First-principles data

compound	symmetry	case	method	remark	result	observed
tetragonal BTO	P4mm	-	HSE	-	calculated minimum direct energy gap 3.606 eV	smallest direct gap = 3.05 eV (298 K, optical absorption)
Mg2CdHg3O6	R3	-1% biaxial strain in the (0001) plane	PBE+D4	doubtful: it includes the strain energy of another functional's geometry	strain energy Es 2.368 meV/atom	-
Ti2MoPtSi4	Pm	+2% biaxial strain in the (001) plane	r²SCAN	doubtful: the average over energy may be far from the value at the Fermi level itself, and can even change the other way	electronic density of states near the Fermi level (within about 0.2 eV) 0.558 states/eV per atom	-
Co2CaC2O7	R32	-	PBE+U	-	volume 14.9 Å³ per atom	-
39R-silicon carbide	R3m	(0001)-plane biaxial strain: +1.5%	GGA-PBEsol	-	volume 10.6 Å³ per atom	unstrained SiC (P3m1): volume = 10.34 Å³/atom (diffraction)
HgCu2Br4	I-42m	-	GFN1-xTB (tight binding)	-	B0 15 GPa	-
yttrium nickel borocarbide (YNi2B2C)	I4/mmm	-	GGA-PBEsol	-	density ρ 6.290 g cm⁻³; average nearest-neighbor distance ⟨dNN⟩ 1.847 Å; lattice parameter along the a axis 3.506 Å; unit-cell edge length c 10.31 Å; mean distance d_avg of the 4 nearest atoms from the Y site 2.479 Å	a = 3.533 Å (diffraction)
GaPb3	P63/mmc	+2% biaxial strain in the (0001) plane	MACE-MPA-0 (machine-learned potential)	-	volume 29.5 Å³ per atom	-
Ga3InS4	P3m1	-	PBE+D3	-	electron band mass 0.18 m_e	-
Pd2GeSi	P21/m	(001)-plane biaxial strain: +1.2%	optB88-vdW	-	electronic density of states near the Fermi level (within about 0.2 eV) 0.241 states/eV per atom	-
PbBr2	P-3m1	-	r2SCAN+rVV10	-	volume 35.2 Å³ per atom	PbBr2 (Pnma): volume = 30.32 Å³/atom (diffraction)
nickel(II) sulfate (NiSO4)	Cmcm	-	GGA-PBEsol	-	volume 10.5 Å³ per atom	volume = 10.68 Å³/atom (diffraction)
Nb2Ru2ZrN5	Imm2	under an applied pressure of 5 GPa	GGA-PBE	-	volume 10.5 Å³ per atom	-
HfZrS4	P-3m1	-	PBE+D3(BJ)	-	electron band mass 0.62 m_e	-
pyrite-type CdSe2	Pa-3	-	GGA-PBEsol	-	volume 24.1 Å³ per atom	-
L21 AlFe2Mn	-	-	r²SCAN	not the ground state	calculated band gap Eg 0.00 eV	-